Task: estimate the optB86b-vdW result for ordered Si₀.₁₂₅Ge₀.₈₇₅ [P3m1].
Answer: calculated bandgap energy 0.00 eV

Task: estimate the B3LYP result for InAlS₃ [Cm] (-2% [010] uniaxial strain).
Answer: calculated bandgap energy 2.15 eV

Task: estimate the GGA-PBEsol result for ordered In₀.₄Al₀.₆N [R3m].
Answer: calculated bandgap energy 0.94 eV

Task: estimate the DFT-LDA result for WMo3S8 [Pmm2].
Answer: calculated bandgap energy 0.69 eV

Q: What does PBE+D3(BJ) give for In₂AlSbAs₂ [I4̄m2] (-3% biaxial strain in (001), no Poisson relaxation) (remark: doubtful: the gap is so narrow that the bands may be crossed or inverted)?
A: The calculated bandgap energy is 0.09 eV.

Task: estimate the HSE06@PBE result for Na2CO3 [C2/m] (+3% biaxial strain in the (001) plane).
Answer: calculated bandgap energy 5.90 eV

Task: estimate the AM05 result for ordered Hf₀.₆₂₅Zr₀.₃₇₅N [Cm] (-3% [010] uniaxial strain).
Answer: calculated bandgap energy 0.00 eV

Q: What does MS2 give for ScInAlN₃ [P3m1] ((0001) plane strained biaxially by -1%)?
A: The calculated bandgap energy is 2.01 eV.

Task: estimate the r2SCAN meta-GGA result for HfMo3N4 [P-3m1] (-4.5% biaxial strain in the (0001) plane, other dimensions held).
Answer: calculated bandgap energy 0.00 eV

As measured, CrSe2 (1H (trigonal prismatic) monolayer, P63/mmc) has a band gap of 0.75 eV (monolayer, film, nanostructure, scanning tunneling spectroscopy).
Task: estimate the DFT-LDA result for 1T-CrSe₂ (uniaxial ε_[112̄0] = +3%, ε_⊥ = 0).
Answer: calculated bandgap energy 0.00 eV

Task: estimate the HSE06@PBE result for Cd3S2Se [Cm].
Answer: calculated bandgap energy 1.79 eV

Q: What does HSE06 hybrid DFT give for CsRbSnBr₆ [F4̄3m] (in the CsRbSnI₆ lattice)?
A: The calculated bandgap energy is 2.80 eV.

Q: What does GGA-PBE give for perovskite TlMnF₃ (+0.75% [001] uniaxial strain)?
A: The calculated bandgap energy is 1.92 eV.

Task: estimate the GGA-PBE result for NaCdP [P6₃mc].
Answer: calculated bandgap energy 0.18 eV

Task: estimate the PBE0@PBE result for ordered GeSe₀.₅Te₀.₅ [Cm] ((010) plane strained biaxially by -1%).
Answer: calculated bandgap energy 1.21 eV

Q: What does PBE0 give for ZrSnSe4 [P-3m1] (-1% biaxial strain in the (0001) plane)?
A: The calculated bandgap energy is 1.54 eV.